Computed values

red lead (space group No. 55), +0.75% equibiaxial strain in (100) by DFT (LDA) => atomic volume 16.0 A^3/atom; vs lab value: unstrained Pb3O4 (P42/mbc): volume = 18.20 Å³/atom (293 K, diffraction)
SnSTe (space group P63mc), +2% uniaxial strain along [1-100] by mBEEF => calculated E_gap 0.00 eV
IrCdNaH₆ (space group No. 216), 2.5 GPa by HISS+SOC => softest optical mode frequency at q = 0 (negative if unstable) 80.99 cm-1
La4Ga2Al4SnGe (space group Imm2) by DFT (r2SCAN) => mean separation ⟨d⟩ between tin and its 3 closest neighbors 2.603 Å
RhPt₃ (space group No. 187) by DFT (PBEsol) (remark: doubtful) => basal-plane ρe-ph at 300 K 14.87 micro-ohm cm
Zr4CdGa (space group I422), +2% uniaxial strain along [110], other dimensions held by DFT (PBEsol) => softest optical mode frequency at q = 0 (negative if unstable) 83.98 cm-1
ZnCu₄Hf (space group No. 216) by DFT (r2SCAN) => atomic volume 13.4 A^3/atom
NbRh2Pd (space group P4/mmm) by hybrid DFT (HSE06) => formation energy -0.60 eV atom⁻¹
PbZrSrO₅ (space group No. 2) by DFT (PBEsol) => Voigt–Reuss–Hill shear modulus 36.07 GPa, Hill-averaged Young's modulus 93.00 GPa, VRH Poisson's ratio 0.289, longitudinal wave velocity of the polycrystalline aggregate 4.369 km s⁻¹, vt (polycrystal) 2.379 km s⁻¹
Sc₂PBi (space group No. 194), 1.5 GPa by DFT (r2SCAN) => near-Fermi-level density of states (DOS, window half-width ≈ 0.2 eV) 0.443 states/eV per atom
Al3In5 (space group Amm2) by HISS => near-Fermi-level density of states (DOS, window half-width ≈ 0.4 eV) 0.373 states/eV per atom, largest normal-mode wavenumber at the simulation cell's Brillouin-zone center 169.4 cm-1
Mo₅Nb₂Ta (space group No. 139) by DFT (r2SCAN) => near-Fermi-level density of states (DOS, window half-width ≈ 0.2 eV) 0.513 states/eV per atom